{"compound": "SnHf₂SiO₈", "space_group": "#12", "method": "DFT-PBEsol", "remark": "doubtful: two programs disagree under PBEsol", "Poisson's ratio from the Hill-averaged bulk and shear moduli": 0.280, "polycrystalline longitudinal sound velocity [km/s]": 6.904}
{"compound": "Ni₆Zn₂N", "space_group": "#225", "method": "DFT-PBEsol", "Poisson's ratio from the Hill-averaged bulk and shear moduli": 0.356, "polycrystalline longitudinal sound velocity [km/s]": 5.830, "transverse elastic wave velocity in the polycrystal [km/s]": 2.754, "Debye temperature from elastic constants [K]": 422.7}
{"compound": "Y₃InO", "space_group": "#221", "method": "WC", "Poisson's ratio from the Hill-averaged bulk and shear moduli": 0.258, "polycrystalline longitudinal sound velocity [km/s]": 5.019, "transverse elastic wave velocity in the polycrystal [km/s]": 2.866, "Debye temperature from elastic constants [K]": 342.5}
{"compound": "CaLaPdAu", "space_group": "#38", "method": "DFT-PBEsol", "Poisson's ratio from the Hill-averaged bulk and shear moduli": 0.344, "polycrystalline longitudinal sound velocity [km/s]": 3.406, "transverse elastic wave velocity in the polycrystal [km/s]": 1.661, "Debye temperature from elastic constants [K]": 191.3}
{"compound": "rocksalt tin arsenide", "system": "at 4 GPa", "method": "DFT-PBEsol", "Poisson's ratio from the Hill-averaged bulk and shear moduli": 0.317, "polycrystalline longitudinal sound velocity [km/s]": 4.463, "transverse elastic wave velocity in the polycrystal [km/s]": 2.312, "Debye temperature from elastic constants [K]": 274.0, "lab value": "SnAs (Fm-3m) at ambient pressure: Debye temperature = 235 K (calorimetric)"}
{"compound": "PtCuAl", "space_group": "#44", "method": "DFT-PBEsol", "Poisson's ratio from the Hill-averaged bulk and shear moduli": 0.343, "polycrystalline longitudinal sound velocity [km/s]": 4.834, "transverse elastic wave velocity in the polycrystal [km/s]": 2.363, "Debye temperature from elastic constants [K]": 333.0}
{"compound": "K2NbAsO6", "space_group": "Fm-3m", "method": "DFT-PBEsol", "Poisson's ratio from the Hill-averaged bulk and shear moduli": 0.210, "polycrystalline longitudinal sound velocity [km/s]": 8.622, "transverse elastic wave velocity in the polycrystal [km/s]": 5.224, "Debye temperature from elastic constants [K]": 763.2}
{"compound": "Pb6SiO8", "space_group": "F-43m", "method": "DFT (LDA)", "Poisson's ratio from the Hill-averaged bulk and shear moduli": 0.277, "polycrystalline longitudinal sound velocity [km/s]": 3.023, "transverse elastic wave velocity in the polycrystal [km/s]": 1.678, "Debye temperature from elastic constants [K]": 208.9}
{"compound": "La₃AlS", "space_group": "#221", "method": "DFT-HSE06", "Poisson's ratio from the Hill-averaged bulk and shear moduli": 0.272, "polycrystalline longitudinal sound velocity [km/s]": 4.489, "transverse elastic wave velocity in the polycrystal [km/s]": 2.513, "Debye temperature from elastic constants [K]": 260.2}
{"compound": "Cs₃NaSe", "space_group": "#221", "method": "SOGGA", "Poisson's ratio from the Hill-averaged bulk and shear moduli": 0.282, "polycrystalline longitudinal sound velocity [km/s]": 2.255, "transverse elastic wave velocity in the polycrystal [km/s]": 1.243, "Debye temperature from elastic constants [K]": 101.7}
{"compound": "CuNbF₆", "space_group": "#225", "method": "DFT-PBEsol", "Poisson's ratio from the Hill-averaged bulk and shear moduli": 0.430, "polycrystalline longitudinal sound velocity [km/s]": 4.310, "transverse elastic wave velocity in the polycrystal [km/s]": 1.511, "Debye temperature from elastic constants [K]": 200.3}
{"compound": "MgZr₃N", "space_group": "#221", "method": "DFT (LDA)", "Poisson's ratio from the Hill-averaged bulk and shear moduli": 0.280, "polycrystalline longitudinal sound velocity [km/s]": 6.399, "transverse elastic wave velocity in the polycrystal [km/s]": 3.535, "Debye temperature from elastic constants [K]": 451.1}
{"compound": "Mn₂FeSi", "space_group": "#47", "method": "DFT-PBEsol", "remark": "doubtful", "Poisson's ratio from the Hill-averaged bulk and shear moduli": 0.271, "polycrystalline longitudinal sound velocity [km/s]": 7.348, "transverse elastic wave velocity in the polycrystal [km/s]": 4.117, "Debye temperature from elastic constants [K]": 620.6}
{"compound": "rock-salt LaAs", "space_group": "Fm-3m", "method": "PET-OMAD-S (machine-learned potential)", "Poisson's ratio from the Hill-averaged bulk and shear moduli": 0.398, "polycrystalline longitudinal sound velocity [km/s]": 4.065, "transverse elastic wave velocity in the polycrystal [km/s]": 1.675, "Debye temperature from elastic constants [K]": 183.9}
{"compound": "WNi₃", "space_group": "#223", "method": "DFT-PBEsol", "Poisson's ratio from the Hill-averaged bulk and shear moduli": 0.404}
{"compound": "aluminum vanadate (AlVO₄)", "space_group": "#216", "method": "DFT-PBEsol", "Poisson's ratio from the Hill-averaged bulk and shear moduli": 0.394, "polycrystalline longitudinal sound velocity [km/s]": 8.376, "transverse elastic wave velocity in the polycrystal [km/s]": 3.507, "Debye temperature from elastic constants [K]": 427.2}
{"compound": "TiAuAl", "space_group": "#216", "method": "DFT-PBEsol", "Poisson's ratio from the Hill-averaged bulk and shear moduli": 0.305, "polycrystalline longitudinal sound velocity [km/s]": 5.036, "transverse elastic wave velocity in the polycrystal [km/s]": 2.666, "Debye temperature from elastic constants [K]": 336.2}
{"compound": "Ti₃SiC", "space_group": "#221", "method": "DFT-HSE06", "Poisson's ratio from the Hill-averaged bulk and shear moduli": 0.478, "polycrystalline longitudinal sound velocity [km/s]": 6.578, "transverse elastic wave velocity in the polycrystal [km/s]": 1.360, "Debye temperature from elastic constants [K]": 193.5}
{"compound": "MgScPtRh", "space_group": "#216", "method": "DFT (LDA)", "Poisson's ratio from the Hill-averaged bulk and shear moduli": 0.377}
{"compound": "NiAlP", "space_group": "#216", "method": "HISS", "Poisson's ratio from the Hill-averaged bulk and shear moduli": 0.350, "polycrystalline longitudinal sound velocity [km/s]": 6.929, "transverse elastic wave velocity in the polycrystal [km/s]": 3.325, "Debye temperature from elastic constants [K]": 472.9}
{"compound": "ReFeB₂", "space_group": "#38", "method": "DFT-PBEsol", "Poisson's ratio from the Hill-averaged bulk and shear moduli": 0.309, "polycrystalline longitudinal sound velocity [km/s]": 6.593, "transverse elastic wave velocity in the polycrystal [km/s]": 3.465, "Debye temperature from elastic constants [K]": 556.4}
{"compound": "chromium monosilicide (CrSi)", "space_group": "#198", "method": "DFT-r2SCAN", "Poisson's ratio from the Hill-averaged bulk and shear moduli": 0.250, "polycrystalline longitudinal sound velocity [km/s]": 8.492, "transverse elastic wave velocity in the polycrystal [km/s]": 4.903, "Debye temperature from elastic constants [K]": 711.2}
{"compound": "Sr₂ScAlO₆", "space_group": "#225", "method": "DFT-r2SCAN", "Poisson's ratio from the Hill-averaged bulk and shear moduli": 0.295, "polycrystalline longitudinal sound velocity [km/s]": 7.292, "transverse elastic wave velocity in the polycrystal [km/s]": 3.930, "Debye temperature from elastic constants [K]": 565.9}
{"compound": "NbRuIrCu", "space_group": "#47", "method": "DFT-PBEsol", "Poisson's ratio from the Hill-averaged bulk and shear moduli": 0.311, "polycrystalline longitudinal sound velocity [km/s]": 5.647, "transverse elastic wave velocity in the polycrystal [km/s]": 2.955, "Debye temperature from elastic constants [K]": 408.8}